Computed values

At the DFT (r2SCAN) level, monoclinic SnZnSc2N4 (space group Pm) shows a calculated lowest direct bandgap of 1.276 eV.
According to r²SCAN+rVV10, rhombohedral Cr3V3Ge2 (space group R32) has an enthalpy of formation of -0.24 eV/atom.
At the OFR2 level, BaCaNi2Si2 (space group P4mm) shows a volume per atom of 22.5 Å^3/atom.
According to hybrid DFT (HSE06), tetragonal Bi3Cd4K (space group P4/mmm) (remark: doubtful: it includes the strain energy of another functional's geometry) has an enthalpy of formation of -0.15 eV/atom.
At the DFT (r2SCAN) level, monoclinic Ni2Ir4W5Mo (space group Cm) ((001) in-plane biaxial strain of +2.4%, no out-of-plane cell relaxation) shows a mean density of states in a window of roughly ±0.4 eV centred on E_F of 0.767 states/eV per atom and a mean in-plane stress (negative in compression) of 14.48 GPa.
According to DFT-PBEsol, tetragonal Ni4Pd2FeMn (space group P4/mmm) has a net magnetization of 1.23 μB/atom.
According to DFT-PBEsol, hexagonal Gd2O3 (space group P-3m1) (+0.8% biaxial strain in the (11-20) plane) has a lattice constant a of 3.721 angstrom, a unit cell dimension c of 5.881 angstrom, a ρ of 8.607 g/cm3, a mean nearest-neighbor separation of 2.299 angstrom, a minimum first-shell distance around Gd of 2.230 angstrom and a longest Gd bond length in the first coordination shell of 2.614 angstrom. When unstrained Gd2O3 (body-centred cubic, Ia-3) is measured, the density is 7.407 g/cm³ (288 K).
According to DFT-PBEsol, tetragonal Ga2BeTe4 (space group I-4) (ε_biax = +1% in the (001) plane) has a calculated electronic band gap of 0.79 eV.
According to DFT (LDA), zinc-blende SnTe (remark: doubtful: it includes the strain energy of another functional's geometry) has an E − E(I4/mmm) of 302.9 meV/atom.
At the DFT (r2SCAN) level, CaHgAs (space group P63mc) (on the lattice of CaAuAs) shows a mean density of states in a window of roughly ±0.2 eV centred on E_F of 0.325 states/eV per atom.
According to DFT (LDA), trigonal HfBaP2O8 (space group P-3m1) has an electron effective mass of 0.67 m_0.
According to DFT (r2SCAN), cubic perovskite BiBaO3 has a volume per atom of 16.7 Å^3/atom. When BiBaO3 (C2/m) is measured, the volume is 16.51 Å³/atom (diffraction).
At the DD-r²SCANH level, trigonal Sr3Ga3Ge2TaO14 (space group P321) (ε_biax = +2% in the (0001) plane) shows a calculated lowest direct bandgap of 6.922 eV.
According to hybrid DFT (HSE06), monoclinic Ir3Se2Te4 (space group C2/m) (+0.75% [100] uniaxial strain) has a mean density of states in a window of roughly ±0.2 eV centred on E_F of 0.146 states/eV per atom.
At the DFT-PBEsol level, NbO2 (space group C2/m) shows a bulk modulus B of 178 GPa. In experiments on NbO2 (I41/a), the bulk modulus is 235 GPa.
According to DFT (r2SCAN), cubic NiCoRu6 (space group Pm-3) (remark: doubtful) has a net magnetization of 0.16 μB/atom.
According to SCAN, monoclinic TaAgO3 (space group C2/m) (at 6 GPa) has an electron effective mass of 0.51 m_0.
At the DFT (r2SCAN) level, rhombohedral FeLa2LiO6 (space group R-3) (+1.5% [0001] uniaxial strain) (remark: not the ground state) shows a net magnetization of 0.30 μB/atom.
At the DFT-PBEsol level, tetragonal Ti2FeSi2 (space group P4/mbm) (in the FeTi2Ge2 lattice) shows a mean nearest-neighbor separation of 2.449 angstrom and an avg. NN distance at the Si site (9 neighbors) of 2.557 angstrom.
According to DFT (r2SCAN), hexagonal Ti3GeN2 (space group P6_3/mmc) has a lattice constant a of 3.004 angstrom, a unit cell dimension c of 17.88 angstrom, a ρ of 5.807 g/cm3, a mean nearest-neighbor separation of 2.201 angstrom, a minimum first-shell distance around Ge of 2.697 angstrom and a longest Ge bond length in the first coordination shell of 3.004 angstrom.
According to DFT (r2SCAN), tetragonal In2CaPo4 (space group I422) has a ρ of 7.074 g/cm3, a mean nearest-neighbor separation of 3.009 angstrom, a lattice constant a of 8.464 angstrom, a unit cell dimension c of 7.245 angstrom and an avg. NN distance at the In site (4 neighbors) of 2.916 angstrom.
At the r²SCAN+D3(BJ) level, hexagonal In2TeSe (space group P-6m2) (P-6m2 ordering, 33% unlike pairs) shows a volume per atom of 32.6 Å^3/atom.
At the optB86b-vdW level, cubic TiSnCl6 (space group Fm-3m) shows a calculated electronic band gap of 1.49 eV.
At the MS-B86bl level, Rh2NiCu2Al5 (space group Cm) shows a calculated electronic band gap of 0.00 eV.